1. (001) Ba3Hf2O7 surface in I4/mmm: the study of adsorption in HSE06+D4 (starting from r2SCAN's structures) ΔE_ads(H2O) at the HSE06-D4 level -0.97 eV, ΔE_ads(NH3) at the HSE06-D4 level -0.67 eV, adsorption energy of H2O relative to that of NH3 at the HSE06-D4 level -0.30 eV
2. Ta2VO6 in P42/mnm: r2SCAN+U+rVV10 volume 11.5 Å3/atom; vs experiment: volume = 11.05 Å³/atom (diffraction)
3. Ba3Al2Ge3 in Cmcm: DFT (PBEsol) net spin moment 0.00 μ_B/atom
4. Cd4SeS3 in Pmn21: r2SCAN+rVV10 modulus of rigidity 15 GPa, Young's modulus E 42 GPa
5. (100) Pd3Bi surface in Pmma: DFT (r2SCAN) γ_surf 0.96 J/m2
6. alpha-LiFeO2-type LiInO2: derived from HSE06, and from the study of self-trapping (r2SCAN, with the carrier's self-interaction removed), with any spin-orbit correction calculated band gap (including any spin-orbit correction) minus the self-trapped hole level depth 2.06 eV
7. CsSbClF3 in Pbca: DFT (r2SCAN) net spin moment 0.00 μ_B/atom
8. (10-12) Lu3P2S surface in P-3m1: RPBE DFT-RPBE adsorption energy E_ads of N 0.40 eV
9. Tm3ZnN in Pnma: DFT (r2SCAN) volume 19.8 Å3/atom
10. Sb4S3 in R-3m: r2SCAN+D4 elongation of the Wulff shape 1, flatness of the equilibrium crystal shape 2.68, Wulff area ratio A_{hkl}/A_total for the dominant form 54 %, Wulff-shape surface energy Σγ_hkl A_hkl/ΣA_hkl 0.23 J/m2, energy of formation of a 5 nm nanocrystal -0.088 eV/atom, degree of sphericity of the equilibrium crystal habit 0.79
11. Ti2CrPd in P4/mmm: DFT (r2SCAN) maximum magnetic moment on an individual atom 1.22 μ_B, spontaneous magnetization 0.06 T, magnitude of the spin polarisation P at the Fermi energy 46 %, energy by which FM order is favored over the best competing order 9 meV per magnetic atom
12. SrGaGeH in P3m1: derived from a search for surface states (r2SCAN) bulk bandgap retention at the surface with a semilocal functional 74 %